{"compound": "TlSe-type TlInTe2", "space_group": "I4/mcm", "system": "+2% biaxial strain in the (110) plane", "method": "LDA", "volume [Å³ per atom]": 31, "measured": "unstrained TlInTe2 (I4/mcm): volume 32.38 Å³/atom (diffraction)"}
{"compound": "MgScAlO4", "space_group": "R3m", "system": "-0.8% uniaxial strain along [11-20]", "method": "rigid-ion Morse (force field)", "volume [Å³ per atom]": 11}